DFT results

Task: estimate the SCAN result for gallium(III) antimonide-I (remark: without LO-TO splitting).
Answer: highest zone-center phonon 227 cm⁻¹
In experiments on it, the highest zone-centre phonon is 225.6 cm⁻¹ (zinc blende, Raman scattering).

Task: estimate the PET-OMat-S (machine-learned potential) result for NiGe (space group Pmmn).
Answer: volume 13 Å³ per atom
In experiments on NiGe (Pnma), the volume is 13.40 Å³/atom (diffraction).

Task: estimate the AM05 result for MgCd2ZnO4 (space group P3m1, No. 156) (ε_biax = -1% in the (11-20) plane).
Answer: electron effective mass 0.12 electron masses

Q: What does WC give for NiS (space group Fm-3m)?
A: The density of states at the Fermi level is 0.646 states/eV per atom and the mean Fermi velocity is 6.989 10⁵ m/s.

Q: What does PBE give for CdHg4Se5 (space group I-4m2)?
A: The formation energy is -0.4 eV per atom.

Task: estimate the PBEsol result for InAlSn4N2 (space group P-6m2, No. 187).
Answer: volume 19 Å³ per atom

Q: What does optB88-vdW give for Sn3GeSi2N8 (space group Pm, No. 6) (ε_[010] = +0.75%, uniaxial) (remark: doubtful)?
A: The hole mass (harmonic mean over directions) is 1.663 m_e.

Task: estimate the revTPSS result for chalcopyrite magnesium silicon diphosphide (remark: doubtful: it includes the strain energy of another functional's geometry).
Answer: energy relative to the Pna21 structure -2.71 meV/atom

Q: What does revPBE give for CuInSn (space group P3m1, No. 156) (in the AgInSn lattice)?
A: The density of states within about 0.2 eV of the Fermi level is 0.481 states/eV per atom and the mean Fermi velocity is 9.226 10⁵ m/s.

Q: What does PBE give for MoCrB4 (space group P6/mmm, No. 191) (ε_[1-100] = +1.5%, uniaxial)?
A: The density of states within about 0.4 eV of the Fermi level is 0.452 states/eV per atom, the largest spin moment on one atom is 1.940 μB, the energy relative to the unstrained cell is 2.968 meV/atom and the uniaxial stress, positive in tension is 7.664 GPa.

Q: What does MS2 give for Au3AgSn4 (space group Pmma, No. 51) (in the Au3CuSn4 lattice)?
A: The density of states within about 0.4 eV of the Fermi level is 0.348 states/eV per atom.

Task: estimate the PBE result for TiTaAl2 (space group P3m1) (+2.4% biaxial strain in the (0001) plane, other dimensions held).
Answer: computed band gap 0.0 eV

Task: estimate the PET-MAD-S 1.6 (machine-learned potential) result for W3GeSi5 (space group Cm, No. 8) (applied [001]–[010] shear of +4.5%).
Answer: energy relative to the unstrained cell 17.60 meV/atom and shear stress 9.328 GPa

Task: estimate the LDA result for SnMoSSe3 (space group P3m1, No. 156).
Answer: density of states within about 0.2 eV of the Fermi level 0.382 states/eV per atom

Task: estimate the PBE result for CaNiSi2O6 (space group C2/c, No. 15) (ε_[001] = -2%, uniaxial).
Answer: longest distance from Si to its first shell of neighbours 1.693 Å and mean transverse strain 0.481 %

Q: What does RPBE give for tetragonal zirconium(IV) oxide (ε_[001] = +1.2%, uniaxial) (remark: without LO-TO splitting)?
A: The highest zone-center phonon is 612 cm⁻¹.
Experiment gives unstrained ZrO2 (tetragonal, P42/nmc) a highest zone-centre phonon of 648 cm⁻¹ (powder, Raman spectroscopy).

Task: estimate the PET-OMat-S (machine-learned potential) result for Ti3Ni3Al2 (space group Pm, No. 6) (ε_[001] = +1%, uniaxial).
Answer: volume 14 Å³ per atom

Q: What does rSCAN give for Bi2SbS3 (space group P-3m1, No. 164) (remark: doubtful: it includes the strain energy of another functional's geometry)?
A: The formation energy is 0.0 eV per atom.

Task: estimate the mBJ result for Pb2MnHgO4 (space group P4/mmm, No. 123) (under 5 GPa).
Answer: largest spin moment on one atom 2.498 μB

Task: estimate the PBEsol result for NbV3O8 (space group Pmmm) (+4.5% shear strain between [100] and [010]).
Answer: mean distance to the nearest neighbour 1.925 Å, shortest distance from O to its first shell of neighbours 1.905 Å and longest distance from O to its first shell of neighbours 1.979 Å

Q: What does PBE give for GaScNAs (space group P3m1, No. 156) (in the GaAlNAs lattice)?
A: The density of states within about 0.2 eV of the Fermi level is 0.109 states/eV per atom.

Q: What does PBE give for Ba2ScTaO6 (space group P4/mmm, No. 123)?
A: The formation energy is -3.2 eV per atom.

Task: estimate the PBE+D3(BJ) result for Sn2S3Se (space group Cm, No. 8) (ε_biax = -1.2% in the (100) plane).
Answer: hole mass (harmonic mean over directions) 0.739 m_e, energy relative to the unstrained cell 3.059 meV/atom and mean in-plane stress, positive in tension -1.753 GPa

Q: What does PBEsol give for ZnCr2Se4 (space group Fd-3m) (-2.4% uniaxial strain along [111])?
A: The magnetic moment is 0.9 μB per atom.
As measured, unstrained ZnCr2Se4 (spinel, Fd-3m) has a saturation moment per atom of 0.8571 μB (2 K, magnetisation).

Task: estimate the BLYP result for MnFeCo6 (space group P4/mmm, No. 123).
Answer: magnetic moment 1.6 μB per atom

Task: estimate the CHGNet 0.3.0 (machine-learned potential) result for Ni2InSb (space group Pmn2_1, No. 31).
Answer: volume 17 Å³ per atom

Q: What does PBE+D3(BJ) give for In2GaAl2As5 (space group Cm, No. 8)?
A: The computed band gap is 0.6 eV.

Task: estimate the PET-OMat-S (machine-learned potential) result for V2Ir3Cu3 (space group P-4m2, No. 115).
Answer: formation energy -0.1 eV per atom

Task: estimate the MS2 result for ZrSnSe2Te2 (space group P-6m2, No. 187) (under 3 GPa).
Answer: density of states within about 0.2 eV of the Fermi level 0.379 states/eV per atom

Task: estimate the SevenNet-l3i5 (machine-learned potential) result for C5Si7 (space group P3m1, No. 156) (remark: without LO-TO splitting).
Answer: highest zone-center phonon 897 cm⁻¹

Task: estimate the PBE+D3(BJ) result for KNbCl6 (potassium hexachloroniobate(V)) (space group I-4m2, No. 119).
Answer: mean electronic relative permittivity 3.370, long-wavelength refractive index (mean over directions) 1.836 and birefringence (extraordinary less ordinary index) 0.000

Q: What does LDA give for low-cristobalite gallium(III) phosphate (ε_[010] = -1.6%, uniaxial)?
A: The hole mass (harmonic mean over directions) is 3.517 m_e.